At the r2SCAN level, Sc3CoAl3Ge2 (P-62m) shows an interband contribution to ε_2 at 0.5 eV of 8.9, an interband contribution to ε_2 at 0.75 eV of 6.4, an interband contribution to ε_2 at 1 eV of 14, an interband contribution to ε_2 at 1.25 eV of 23, an interband contribution to ε_2 at 1.5 eV of 23 and an interband contribution to ε_2 at 2 eV of 20.

At the r2SCAN level, Y2CoRhC (P4/mmm) shows a V/N of 17.4 Å³ per atom.

According to r2SCAN, 119Sn Mössbauer spectroscopy of Ni6Cu5Sn (Cmmm) has a Sn Mössbauer shift δ (w.r.t. CaSnO3 or SnO2) of 1.39 mm/s, an electric quadrupole splitting at the tin nucleus of 0.51 mm/s, an electric field gradient V_zz at Sn of -6.12 ×10²¹ V/m² and a tin electric field gradient (EFG) asymmetry parameter of 0.10.

According to HSE06, CaEuCl4 (Cmmm) has a calculated smallest direct gap of 3.58 eV.

According to r2SCAN+SOC, CPONCl2 (P2_1/c) has a SOC-induced valence-band spin splitting of 0.00 meV, a coefficient α of the SOC-induced valence-band spin splitting of 0.00 eV Å, a conduction-band spin splitting of 0.00 meV and a spin-splitting coefficient α_CB of 0.00 eV Å.

At the HSE06 level, FrCoTaO2F4 (C2) shows a calculated smallest direct gap of 4.47 eV and a calculated band gap in the presence of spin-orbit coupling of 4.41 eV.

According to r2SCAN+rVV10, HgInGaTe4 (I-4) has a first-neighbor distance r(Ga–Te) of 2.63 angstrom, a first-neighbor distance r(In–Te) of 2.81 angstrom and a first-neighbor distance r(Hg–Te) of 2.84 angstrom.

According to r2SCAN, Ba2RhIrIn4 (Amm2) has a plasma frequency of 3.65 eV, a Fermi-surface rms average of v_F of 5.50 ×10⁵ m/s, a ρλ of 21.7 ×10⁻¹⁶ Ω m², a ħω_p,min of 2.73 eV, a maximum plasma energy ħω_p of 4.25 eV and an electrical resistivity times electron mean free path (ρ·λ) for transport along the best axis of 16.5 ×10⁻¹⁶ Ω m².

According to r2SCAN, CePd2Al2 (P4/nmm) (remark: One compound that might be among its lowest competing phases, CePdAl (from the Materials Project, space group Pmmn, with 42 atoms in its primitive cell), went uncalculated, so the energy above the hull may be too low) has a ΔE_hull of 5 meV/atom.

At the r2SCAN level, Y2NiAs (Amm2) shows a mean Bader atomic volume of yttrium of 16.4 Å3, a mean Bader atomic volume of nickel of 24.5 Å3 and a mean Bader atomic volume of arsenic of 28.0 Å3.

At the r2SCAN level, FrRhF4 (C2/c) shows a first-neighbor distance r(Rh–F) of 1.96 angstrom and a first-neighbor distance r(Fr–F) of 3.00 angstrom.

At the r2SCAN level, CaIr2Al10 (Cmcm) shows a PDOS(E_F) of calcium 3d orbitals per eV per atom of Ca of 0.16, a PDOS(E_F) of iridium 5d orbitals per eV per atom of Ir of 0.15 and a PDOS(E_F) of aluminum 3p orbitals per eV per atom of Al of 0.11.

At the r2SCAN+U level, YFe2O4 (P-1) shows a bulk/shear modulus ratio of 2.76, a longitudinal sound velocity of 6.86 km/s, a transverse wave speed c_T of 3.39 km/s, an average sound velocity of 3.81 km/s, a Debye temperature (Θ_D) of 487 K and a minimum lattice thermal conductivity of 1.4 W m⁻¹ K⁻¹.

At the r2SCAN level, ScZnAl (Imma) shows a worst-axis ρ_0λ of 11.9 ×10⁻¹⁶ Ω m².

At the r2SCAN level, YSc7 (Fm-3m) shows a ΔE_f of 0.09 eV/atom.

According to r2SCAN, Hf3RhSi3 (Cmcm) has an elastic modulus c44 of 105 GPa, an elastic modulus c55 of 140 GPa and an elastic modulus c66 of 109 GPa.